DFT results

rhombohedral CoNi3Sn4 (R3, #146) | GGA-PBEsol | lattice parameter a 7.062 Å | unit-cell edge length c 8.666 Å | calculated density 9.448 g/cc | mean nearest-neighbour distance 2.614 Å
Na3Ag2 (P4/mmm) | GGA-PBEsol | lattice parameter a 3.716 Å | unit-cell edge length c 17.39 Å | calculated density 3.936 g/cc | mean nearest-neighbour distance 3.078 Å | min. Ag–1NN distance 2.966 Å | maximum distance from Ag to its first-shell neighbors 3.147 Å
cubic Nd4FeHg (F-43m, #216) | GGA-PBE | lattice parameter a 13.82 Å
In7GaTeSe7 (P3m1) | PBE+D3(BJ) | lattice parameter a 4.040 Å | unit-cell edge length c 33.23 Å | calculated density 5.492 g/cc | mean nearest-neighbour distance 2.663 Å | min. Ga–1NN distance 2.562 Å | maximum distance from Ga to its first-shell neighbors 2.630 Å
tetragonal MgLa2TiO6 (P4/mmm, #123) | r²SCAN | lattice parameter a 3.901 Å | unit-cell edge length c 7.874 Å | calculated density 6.180 g/cc | mean nearest-neighbour distance 2.075 Å
LaYAl2O6 (R32), -2.4% biaxial strain in the (0001) plane | GGA-PBEsol | lattice parameter a 5.182 Å | unit-cell edge length c 13.02 Å | calculated density 6.217 g/cc | mean nearest-neighbour distance 1.956 Å | min. Al–1NN distance 1.861 Å | maximum distance from Al to its first-shell neighbors 1.879 Å
tetragonal Nb2RuCu (P4/mmm, #123), -3% strain applied along the [001] axis | r²SCAN | lattice parameter a 3.046 Å | unit-cell edge length c 6.625 Å | calculated density 9.464 g/cc | mean nearest-neighbour distance 2.715 Å | min. Cu–1NN distance 2.714 Å | maximum distance from Cu to its first-shell neighbors 3.046 Å
orthorhombic PrFe3Ni (Pnma, #62) | GGA-PBE | lattice parameter a 7.823 Å | unit cell dimension b 4.029 Å | unit-cell edge length c 10.27 Å
orthorhombic ErMn2In2Al8 (Cmcm, #63) | GGA-PBE | lattice parameter a 9.144 Å | unit cell dimension b 10.81 Å | unit-cell edge length c 9.074 Å
Ba3Si4 (P42/mnm) | GGA-PBEsol | lattice parameter a 8.400 Å | unit-cell edge length c 11.80 Å | calculated density 4.181 g/cc | mean nearest-neighbour distance 2.812 Å | min. Si–1NN distance 2.415 Å | maximum distance from Si to its first-shell neighbors 2.435 Å; vs experimental value: a = 8.523, c = 11.832 Å
monoclinic Ca7CoPb2O12 (C2, #5) | PBE+U | lattice parameter a 9.838 Å | unit cell dimension b 9.705 Å | unit-cell edge length c 6.796 Å | lattice parameter β (conventional cell) 94.40 deg
orthorhombic Sn2F3I (Cmcm, #63), -0.5% strain applied along the [100] axis | GGA-PBEsol | lattice parameter a 4.246 Å | unit cell dimension b 13.54 Å | unit-cell edge length c 9.054 Å | calculated density 5.376 g/cc | mean nearest-neighbour distance 2.395 Å | min. I–1NN distance 3.484 Å; vs experimental value: Sn2F3I (Cmcm): a = 4.371, b = 13.502, c = 9.34 Å (diffraction, on the paper's own axes)
hexagonal Mg3BiPAs2 (P-6m2, #187) | GGA-PBEsol | lattice parameter a 4.662 Å | unit-cell edge length c 10.87 Å | calculated density 3.755 g/cc | mean nearest-neighbour distance 2.563 Å
tetragonal Ge2ZrSnO6 (I4mm, #107), under 6 GPa | r²SCAN | lattice parameter a 5.633 Å | unit-cell edge length c 8.238 Å | calculated density 5.733 g/cc | mean nearest-neighbour distance 2.035 Å | average nearest-neighbor distance at the 6-coordinate Zr site 2.064 Å
orthorhombic VTaO4 (Cmmm, #65), under 5 GPa | GGA-PBEsol | lattice parameter a 6.514 Å | unit cell dimension b 6.603 Å | unit-cell edge length c 2.977 Å | calculated density 7.676 g/cc | mean nearest-neighbour distance 1.971 Å | min. Ta–1NN distance 1.973 Å
monoclinic MnFe2Ni3 (C2/m, #12), under biaxial strain of -1.5% in the (100) plane | GGA-PBEsol | lattice parameter a 10.63 Å | unit cell dimension b 3.445 Å | unit-cell edge length c 7.764 Å | calculated density 8.915 g/cc | mean nearest-neighbour distance 2.438 Å | min. Fe–1NN distance 2.422 Å